{"compound": "hexagonal SnKSb", "space_group": "P6_3mc", "system": "lattice fixed to that of KSnAs", "method": "HSE06@PBE", "computed smallest direct gap [eV]": 1.917}
{"compound": "cubic aluminum arsenide", "system": "(001)-plane biaxial strain: -2.25%, cell clamped out of plane", "method": "GW (G0W0 from PBE)", "computed smallest direct gap [eV]": 3.345, "observed": "unstrained AlAs (F-43m): smallest direct gap = 3.13 eV (Gamma-Gamma)"}
{"compound": "orthorhombic silicon disulfide", "system": "under uniaxial strain of +1.2% in the [100] direction", "method": "HSEsol", "computed smallest direct gap [eV]": 4.084}
{"compound": "antifluorite beryllium carbide", "system": "(001)-plane biaxial strain: +1.6%, cell clamped out of plane", "method": "WC", "computed smallest direct gap [eV]": 3.857}
{"compound": "rhombohedral InNaS2", "space_group": "R-3m", "method": "HSE06", "computed smallest direct gap [eV]": 3.078}
{"compound": "cubic boron arsenide", "system": "pressure: 2.5 GPa", "method": "GFN1-xTB (tight binding)", "computed smallest direct gap [eV]": 3.545, "observed": "BAs (zinc blende, F-43m) at ambient pressure: smallest direct gap = 4.12 eV (300 K, spectroscopic ellipsometry)"}
{"compound": "2H-tin(IV) sulfide", "space_group": "P-3m1", "system": "under biaxial strain of +0.75% in the (0001) plane", "method": "LDA", "computed smallest direct gap [eV]": 1.406, "observed": "unstrained SnS2 (CdI2 type, P-3m1): smallest direct gap = 2.88 eV (single crystal, forbidden direct transitions, optical absorption)"}
{"compound": "B2NP", "space_group": "P-4m2", "system": "-0.5% uniaxial strain along [001]", "method": "GW (G0W0 from PBEsol)", "computed smallest direct gap [eV]": 1.304}
{"compound": "trigonal ordered Ga0.5Al0.5N", "space_group": "P3m1", "system": "lattice fixed to that of InAlN2", "method": "HSE06@PBE", "computed smallest direct gap [eV]": 2.779}
{"compound": "double perovskite cesium silver indium bromide", "method": "WC", "remark": "doubtful: the gap is so narrow that the bands may be crossed or inverted", "computed smallest direct gap [eV]": 0.100, "observed": "optical gap = 2.36 eV (powder, diffuse reflectance)"}
{"compound": "tetragonal calcium acetylide", "space_group": "I4/mmm", "system": "pressure: 5 GPa", "method": "HSE06@PBE", "computed smallest direct gap [eV]": 3.435}
{"compound": "w-BN", "space_group": "P63mc", "method": "PBE+D2", "computed smallest direct gap [eV]": 8.360, "observed": "BN (hexagonal (layered), P63/mmc): smallest direct gap = 6.42 eV (film, 300 K, photocurrent excitation spectroscopy)"}
{"compound": "trigonal GaBNP", "space_group": "P3m1", "method": "r2SCAN+rVV10", "computed smallest direct gap [eV]": 0.735}
{"compound": "wurtzite BP", "space_group": "P63mc", "method": "LDA", "computed smallest direct gap [eV]": 2.728, "observed": "BP (F-43m): smallest direct gap = 4.25 eV (film, photo- and electroreflectance)"}
{"compound": "Rb2SiF6", "space_group": "Fm-3m", "system": "on the lattice of K2SiF6", "method": "HSE06@PBE", "computed smallest direct gap [eV]": 10.38}
{"compound": "wurtzite zinc telluride", "space_group": "P6_3mc", "method": "HSE06", "computed smallest direct gap [eV]": 2.287, "observed": "ZnTe (P63mc): band gap = 2.3 eV (nanostructure, micro-photoluminescence of single nanowires at room temperature)"}
{"compound": "rocksalt calcium telluride", "space_group": "Fm-3m", "system": "under biaxial strain of -1% in the (001) plane", "method": "GW (G0W0 from PBE)", "computed smallest direct gap [eV]": 3.896}
{"compound": "InGaPAs", "space_group": "R3m", "method": "PBEsol0", "computed smallest direct gap [eV]": 1.725}
{"compound": "β-cristobalite SiO2", "space_group": "I-42d", "system": "+0.75% biaxial strain in the (001) plane", "method": "HSE06@PBE", "computed smallest direct gap [eV]": 7.674, "observed": "unstrained SiO2 (P42/mnm): optical gap = 8.75 eV (single crystal, 290 K, optical absorption threshold)"}
{"compound": "tetragonal Ca3BN3", "space_group": "P4/mmm", "system": "(001)-plane biaxial strain: -3.6%, cell clamped out of plane", "method": "HSE06@PBE", "computed smallest direct gap [eV]": 1.642}
{"compound": "rhombohedral BTO", "method": "HSE06", "computed smallest direct gap [eV]": 4.016, "observed": "BaTiO3 (P4mm): smallest direct gap = 3.05 eV (298 K, optical absorption)"}
{"compound": "rocksalt lead(II) sulfide", "system": "under biaxial strain of +2% in the (001) plane", "method": "PBE+SOC", "computed smallest direct gap [eV]": 0.316, "observed": "unstrained PbS (rocksalt, Fm-3m): smallest direct gap = 0.41 eV (300 K, direct)"}
{"compound": "zinc-blende ZnS", "space_group": "F-43m", "system": "-0.8% biaxial strain in the (001) plane", "method": "PBE0@PBE", "computed smallest direct gap [eV]": 4.181, "observed": "unstrained ZnS (sphalerite, F-43m): band gap = 3.6 eV (at Γ)"}
{"compound": "cubic zinc(II) oxide", "space_group": "F-43m", "system": "under biaxial strain of +4.5% in the (111) plane", "method": "rSCAN", "computed smallest direct gap [eV]": 0.938, "observed": "unstrained ZnO (zinc blende, F-43m): band gap = 3.27 eV"}